DFT results

## DyAgTe2 (P-421m)
HSE06 results
remark: 4f moments left out
net magnetic moment μ: 0.00 μB per atom

## Sr2CeTi2O7 (I4/mmm)
r²SCAN+rVV10 results
remark: the magnetic order is undecided
net magnetic moment μ: 0.03 μB per atom

## CeScSi-type GdTiGe
r2SCAN results
net magnetic moment μ: 3.01 μB per atom
expt.: saturation moment per atom = 2.333 μB (polycrystal, 10 K, saturation magnetisation)

## Mg31RuC48 (Cm)
r2SCAN results
net magnetic moment μ: 0.00 μB per atom

## Hf7N8 (P-1)
r2SCAN results
net magnetic moment μ: 0.00 μB per atom

## W23Rh48Ge (Pm)
r2SCAN results
net magnetic moment μ: 0.00 μB per atom

## Li2TiTeO6 (Pnn2)
r2SCAN results
net magnetic moment μ: 0.00 μB per atom

## Ni6ZnGa8 (R-3)
r2SCAN results
net magnetic moment μ: 0.00 μB per atom

## LiYS2 (R-3m)
r²SCAN+rVV10 results
net magnetic moment μ: 0.00 μB per atom

## Sr2IrO4 (I41/acd)
r²SCAN+rVV10 results
remark: the magnetic order is undecided
net magnetic moment μ: 0.14 μB per atom
expt.: saturation moment per atom = 0.02 μB (weak ferromagnetic moment from spin canting, approximate)

## Bi6MoO12 (R-3)
HSE06 results
net magnetic moment μ: 0.00 μB per atom

## DyPt2Ge2 (I4/mmm)
r2SCAN results
remark: 4f moments left out
net magnetic moment μ: 0.00 μB per atom